Simulation summary

According to DFT (PBEsol), GeHfIn2O7 in No. 8 (ε_biax = +1.5% in the (001) plane) has an average electron effective mass of 0.36 m0. According to rev-vdW-DF2, CdCu2O4Sn in No. 107 (under 10 GPa) has a mean density of states in a window of roughly ±0.2 eV centred on EF of 0.390 states/eV per atom. At the MACE-MPA-0 (machine-learned potential) level, Ce2CuS4 in No. 139 shows a formation enthalpy of -1.4 eV/atom. According to SevenNet-0 (machine-learned potential), La2Ni2GaAs in Imm2 (+1.5% biaxial strain in the (001) plane) has a strain energy of 1.900 meV per atom and a mean in-plane normal stress in the tension-positive convention of 0.958 GPa. At the DFT (PBE) level, HfO4Sn in No. 65 (uniaxial strain ε = -1.5% along [010]) (remark: without LO-TO splitting) shows a top zone-centre optical mode of 756 cm⁻¹. At the DFT (PBE) level, MoN2W in No. 156 (ε_biax = -0.75% in the (0001) plane) shows a mean density of states in a window of roughly ±0.4 eV centred on EF of 0.403 states/eV per atom and a mean in-plane normal stress in the tension-positive convention of -4.791 GPa. At the r2SCAN meta-GGA level, NbO6Pb2Sc in No. 123 shows a density of 7.982 g cm⁻³, a mean nearest-neighbour distance of 2.145 Å, a lattice parameter a of 4.062 Å, a lattice parameter c of 8.171 Å and a mean bond length between the Sc site and its 6 nearest neighbours of 2.066 Å. According to HSE06@PBE, HfSn3O8 in P-42m (at 6 GPa) has a computed minimum vertical band gap of 3.590 eV. At the rev-vdW-DF2 level, Al2Ni in No. 164 (uniaxial strain ε = -2.4% along [0001]) shows a volume of 14 A^3/atom. At the PW91 level, WMoN3F3 in Cm (+1.2% biaxial strain in the (100) plane) shows a mean density of states in a window of roughly ±0.2 eV centred on EF of 0.391 states/eV per atom. At the DFT-LDA level, tetragonal Ge3Ru2 shows a formation enthalpy of -0.4 eV/atom. At the RPBE level, Fe2Ni in No. 225 shows a net spin moment of 2.2 Bohr magnetons per atom. According to SevenNet-0 (machine-learned potential), an isolated sheet of Ni3Te8V (biaxial in-plane strain ε = +2.25%) has a strain energy of 2.605 meV per atom and an average in-plane stress σ2D (+ tensile, − compressive) of 0.461 N/m. According to DFT (PBE), ErCoSb2 in Cmcm has a volume of 22 A^3/atom. According to TPSS, WTi3O8 in P2/m (remark: doubtful: it includes the strain energy of another functional's geometry) has a formation enthalpy of -2.7 eV/atom. Measurements on unstrained CdIn2Se4 (α, P-42m) find a smallest direct gap of 1.64 eV (optical absorption). According to HSE06@PBE, pseudocubic cadmium indium selenide ([110]–[001] shear strain: +4.5%) has a computed minimum vertical band gap of 1.581 eV. According to PET-OMAD-S (machine-learned potential), Pb2TeS in P4/mmm has a frequency of the lowest Γ-point optical mode (negative values denote imaginary frequencies) of -74.85 cm⁻¹. According to DFT (PBE), As2Cr2Sr in No. 139 (uniaxial strain ε = +1.2% along [001]) has an avg. transverse strain εT of -0.433 %. According to LAK, InTe4V in No. 11 (spin-unpolarized) (remark: doubtful: it includes the strain energy of another functional's geometry) has an energy relative to the ferromagnetically initialized configuration of 518.3 meV per V atom. At the EAM (force field) level, Co7PtPd6 in P4/mmm shows an incompressibility of 196 GPa. According to DFT (PBEsol), Ru3Sb4 in C2/m (+0.75% uniaxial strain along [010]) has a longest Sb–neighbour distance in the first coordination sphere of 2.799 Å and an avg. transverse strain εT of -0.317 %. As measured, InSb (F-43m) has a volume of 33.85 Å³/atom (diffraction). According to PET-OMat-S+D3(BJ) (machine-learned potential), InSb (indium monoantimonide) has a volume of 35 A^3/atom. At the r2SCAN meta-GGA level, C3HfVW in No. 164 (under 15 GPa) shows a mean density of states in a window of roughly ±0.4 eV centred on EF of 0.384 states/eV per atom. At the DFT (PBEsol) level, CdHgTe2 in No. 115 (under 3 GPa) shows a volume of 32 A^3/atom.